First-principles data

| Compound | Symmetry | Functional | Remark | Result | experimental value |
|---|---|---|---|---|---|
| monoclinic YIrO4 | P2_1/c, monoclinic | DFT-r2SCAN | - | highest mode slope 4.4 cm-1/GPa; highest mode Gruneisen parameter 1.04; least Gruneisen parameter of modes from 50 cm-1 -0.8; bulk modulus 169 GPa | - |
| monoclinic Pd5B2 | C2/c, monoclinic | DFT-r2SCAN | - | highest mode slope 3.6 cm-1/GPa; highest mode Gruneisen parameter 1.32; least Gruneisen parameter of modes from 50 cm-1 1.18; bulk modulus 197 GPa | - |
| rhombohedral BiSiTe3 | R-3, rhombohedral | r2SCAN+rVV10 | - | highest mode slope 3.3 cm-1/GPa; highest mode Gruneisen parameter 0.14; least Gruneisen parameter of modes from 50 cm-1 0.1; bulk modulus 21 GPa | - |
| orthorhombic stannous chlorophosphate (Sn2(PO4)Cl) | Ama2, orthorhombic | DFT-r2SCAN | - | highest mode slope 6.7 cm-1/GPa; highest mode Gruneisen parameter 0.19; least Gruneisen parameter of modes from 50 cm-1 -0.1; bulk modulus 31 GPa | - |
| Ba3Lu2O7 | I4/mmm | DFT-r2SCAN | - | highest mode slope 10.3 cm-1/GPa; highest mode Gruneisen parameter 1.98; least Gruneisen parameter of modes from 50 cm-1 0.6; bulk modulus 102 GPa | - |
| rhombohedral AlSiS | R-3m, rhombohedral | r2SCAN+rVV10 | - | highest mode slope 5.4 cm-1/GPa; highest mode Gruneisen parameter 0.38; least Gruneisen parameter of modes from 50 cm-1 -0.5; bulk modulus 37 GPa | - |
| orthorhombic magnesium metaniobate (MgNb2O6) | Pbcn, orthorhombic | DFT-r2SCAN | - | highest mode slope 3.9 cm-1/GPa; highest mode Gruneisen parameter 0.64; least Gruneisen parameter of modes from 50 cm-1 -1.3; bulk modulus 149 GPa | - |
| ZrGeO4 | I41/a | DFT-r2SCAN | - | highest mode slope 4.0 cm-1/GPa; highest mode Gruneisen parameter 1.13; least Gruneisen parameter of modes from 50 cm-1 -0.92; bulk modulus 225 GPa | bulk modulus = 238 GPa (high-pressure angle-dispersive powder X-ray diffraction) |
| BaSn3 | P63/mmc | DFT-r2SCAN | In frozen waves, with the same functional and other k-points, the mode nearest to the one at 146 cm⁻¹ lies at 132, so that frequency is doubtful | highest mode slope 2.0 cm-1/GPa; highest mode Gruneisen parameter 0.50; least Gruneisen parameter of modes from 50 cm-1 0.3; bulk modulus 34 GPa | - |
| shimazakiite-4O (dicalcium diborate) | - | DFT-r2SCAN | - | highest mode slope 6.9 cm-1/GPa; highest mode Gruneisen parameter 0.42; least Gruneisen parameter of modes from 50 cm-1 -0.9; bulk modulus 90 GPa | - |
| cubic MnFe15 | Pm-3m, cubic | DFT-r2SCAN | - | highest mode slope 3.6 cm-1/GPa; highest mode Gruneisen parameter 1.84; least Gruneisen parameter of modes from 50 cm-1 0.65; bulk modulus 157 GPa | - |
| normal spinel manganese gallium oxide | - | r2SCAN+U | - | highest mode slope 4.8 cm-1/GPa; highest mode Gruneisen parameter 1.26; least Gruneisen parameter of modes from 50 cm-1 0.2; bulk modulus 186 GPa | - |
| D019 Fe3Ge | P63/mmc | DFT-r2SCAN | - | highest mode slope 3.3 cm-1/GPa; highest mode Gruneisen parameter 1.52; least Gruneisen parameter of modes from 50 cm-1 1.0; bulk modulus 136 GPa | - |
| BaZrO3 | I4/mcm | DFT-r2SCAN | - | highest mode slope 6.8 cm-1/GPa; highest mode Gruneisen parameter 1.35; bulk modulus 160 GPa | - |
| WO3 | P21/c | DFT-r2SCAN | - | highest mode slope -0.7 cm-1/GPa; highest mode Gruneisen parameter -0.03; least Gruneisen parameter of modes from 50 cm-1 -2.2; bulk modulus 40 GPa | - |
| monoclinic ordered Mg0.8Zn0.2O | C2/m, monoclinic | DFT-r2SCAN | - | highest mode slope 3.5 cm-1/GPa; highest mode Gruneisen parameter 1.00; least Gruneisen parameter of modes from 50 cm-1 0.9; bulk modulus 171 GPa | - |